First-principles data

| formula | space group | system | method | remark | result | measured |
|---|---|---|---|---|---|---|
| SnGeTe | P4/nmm | - | PBEsol | - | formation enthalpy 0.0 eV per atom | - |
| LuCuOS | No. 129 | at 5 GPa | HSE06 | - | theoretical band-gap energy 2.8 eV | - |
| Ta5VPd4 | No. 65 | - | r²SCAN | - | mean V–neighbor distance (14 nearest neighbors) 2.957 Å | - |
| SnGeSSe | No. 160 | +4.5% biaxial (0001) strain at constant perpendicular cell length | r²SCAN | - | ⟨dNN⟩ 2.727 Å; minimum first-shell coordination distance d_min of Ge 2.712 Å; maximum first-shell bond length around germanium 3.221 Å | - |
| MgHgZnTe3 | No. 8 | - | PET-OMAD-S (machine-learned potential) | - | cell volume per atom 32 Å³ per atom | - |
| Hf3Zr5S4 | No. 8 | - | LDA | doubtful: it includes the strain energy of another functional's geometry | E_mix (ref. Zr2S and Hf2S, both P-3m1) 7.572 meV per atom | - |
| Fe4BiAs | No. 74 | - | PBEsol | - | cell volume per atom 15 Å³ per atom | - |
| L12 MnNi3 | Pm-3m | - | HISS | doubtful: the run may have ended in a false, metastable or unconverged electronic or spin state; without LO-TO splitting | highest Γ-point phonon frequency 296 cm-1 | - |
| Li2ThSnSe4 | No. 10 | -3% biaxial (001) strain at constant perpendicular cell length | r²SCAN | without LO-TO splitting | highest Γ-point phonon frequency 260 cm-1 | - |
| ZnNbPt2 | No. 123 | - | r²SCAN | without LO-TO splitting | highest Γ-point phonon frequency 229 cm-1 | - |
| TiSe2 | No. 227 | - | HSE06 | - | cell volume per atom 22 Å³ per atom | TiSe2 (P-3m1): volume 21.60 Å³/atom (diffraction) |
| MgCo3Al2 | P4/mmm | - | r²SCAN | - | phonon-limited basal-plane resistivity at 300 K 3.426 μΩ·cm; c-axis resistivity due to electron-phonon scattering at 300 K 4.321 μΩ·cm; EPC constant λ 0.069; electronic mean free path at T = 300 K 39.63 nm | - |